First-principles data

MnSi2 (manganese disilicide) in P4/mmm, No. 123 / r2SCAN meta-GGA (remark: without LO-TO splitting) / highest zone-center phonon frequency 473 cm-1
Sr3CaS4 in P4/mmm, No. 123 / PET-OMat-S+D3(BJ) (machine-learned potential) (remark: without LO-TO splitting) / highest zone-center phonon frequency 281 cm-1
Li4CaBi2 in R-3m / PET-MAD-S 1.6 (machine-learned potential) (remark: without LO-TO splitting) / highest zone-center phonon frequency 371 cm-1
CuBSi4N4 in P-43m, No. 215 / GGA-PBEsol (remark: without LO-TO splitting) / highest zone-center phonon frequency 1269 cm-1
CaPdO3 in P63/mmc, No. 194 / BEEF-vdW (remark: without LO-TO splitting) / highest zone-center phonon frequency 611 cm-1
YGaN2 in R-3m, No. 166 / DFT-LDA (remark: without LO-TO splitting) / highest zone-center phonon frequency 599 cm-1
Nb3Co2RuSi3 in P3m1 / SevenNet-l3i5 (machine-learned potential) (remark: without LO-TO splitting) / highest zone-center phonon frequency 349 cm-1
H8NC3Cl in P21/c, -1.2% uniaxial strain along [010] / r²SCAN+D3(BJ)-ATM (remark: without LO-TO splitting) / highest zone-center phonon frequency 3134 cm-1
C4HClN2S2 in P21/c, No. 14, 1.5 GPa / PET-OMat-S+D3(BJ) (machine-learned potential) (remark: without LO-TO splitting) / highest zone-center phonon frequency 3100 cm-1
C6H13ClN2 in Cmc21, No. 36, 1 GPa / r²SCAN+D3(BJ) (remark: without LO-TO splitting) / highest zone-center phonon frequency 3176 cm-1
Ba2Au4InSi3 in P-4m2, No. 115 / PET-OMat-S (machine-learned potential) (remark: without LO-TO splitting) / highest zone-center phonon frequency 258 cm-1
Ir4Al5Ge in Cmmm / PET-OMAD-S (machine-learned potential) (remark: without LO-TO splitting) / highest zone-center phonon frequency 400 cm-1
Co3GaGe2 in P6/mmm, No. 191 / MACE-MPA-0 (machine-learned potential) (remark: without LO-TO splitting) / highest zone-center phonon frequency 307 cm-1
Li2AlGaSe4 in I-4 / PET-OMAD-S (machine-learned potential) (remark: without LO-TO splitting) / highest zone-center phonon frequency 359 cm-1
Ca3Au2Cd2Sb4 in P-3m1 / MACE-MPA-0 (machine-learned potential) (remark: without LO-TO splitting) / highest zone-center phonon frequency 164 cm-1
RbPbAs in P63mc, No. 186 / GGA-PBEsol (remark: without LO-TO splitting) / highest zone-center phonon frequency 181 cm-1
HfTiSi in P4/nmm, No. 129 / HISS (remark: without LO-TO splitting) / highest zone-center phonon frequency 386 cm-1
AgAuCl4 in C2/m / rev-vdW-DF2 (remark: without LO-TO splitting) / highest zone-center phonon frequency 326 cm-1
Ag4InGaB2S8 in C2 / MACE-MPA-0 (machine-learned potential) (remark: without LO-TO splitting) / highest zone-center phonon frequency 556 cm-1
Ga8P4As3Sb in P3m1 / GFN1-xTB (tight binding) (remark: without LO-TO splitting) / highest zone-center phonon frequency 344 cm-1
A-lanthanum oxide / GGA-PBEsol (remark: without LO-TO splitting) / highest zone-center phonon frequency 439 cm-1; vs experiment: highest zone-centre phonon = 408 cm⁻¹ (single crystal, Raman spectroscopy)
Cs2VBr4I2 in I4/mmm, No. 139 / SevenNet-l3i5 (machine-learned potential) (remark: without LO-TO splitting) / highest zone-center phonon frequency 218 cm-1
Ga5AlN3P3 in P3m1, No. 156 / PET-MAD-S 1.6 (machine-learned potential) (remark: without LO-TO splitting) / highest zone-center phonon frequency 632 cm-1
V4FeTe4 in I4/m / PET-OMat-S (machine-learned potential) (remark: without LO-TO splitting) / highest zone-center phonon frequency 281 cm-1
Pb3Hg2S3Te2 in I-4m2, No. 119 / PET-MAD-S 1.6 (machine-learned potential) (remark: without LO-TO splitting) / highest zone-center phonon frequency 233 cm-1
WPt5 in P4/mmm, No. 123 / MACE-MPA-0 (machine-learned potential) (remark: without LO-TO splitting) / highest zone-center phonon frequency 162 cm-1
TiFeO3 in R-3c, No. 167 / MACE-MPA-0 (machine-learned potential) (remark: not the ground state; doubtful: it relaxed to a cell whose proportions differ from the given one's by over 8%; without LO-TO splitting) / highest zone-center phonon frequency 710 cm-1; vs experiment: TiFeO3 (ilmenite, R-3): highest zone-centre phonon = 681.7 cm⁻¹ (300 K, Raman spectroscopy)
LaNi2TaO6 in R3, No. 146 / GGA-PBEsol (remark: without LO-TO splitting) / highest zone-center phonon frequency 689 cm-1
Mg3ZnO4 in Pmmm, No. 47, (100) biaxial strain, ε = +2% / GGA-PBEsol (remark: without LO-TO splitting) / highest zone-center phonon frequency 554 cm-1
C30H32N2O2 in P-1, at 2 GPa / HSE06+D3(BJ) (remark: doubtful: the cell isn't fully relaxed; without LO-TO splitting) / highest zone-center phonon frequency 3242 cm-1
ZrAuF6 in Fm-3m, No. 225 / PET-MAD-S 1.6 (machine-learned potential) (remark: without LO-TO splitting) / highest zone-center phonon frequency 631 cm-1
ZrCo2Sb2 in P-3m1 / MACE-MPA-0 (machine-learned potential) (remark: without LO-TO splitting) / highest zone-center phonon frequency 206 cm-1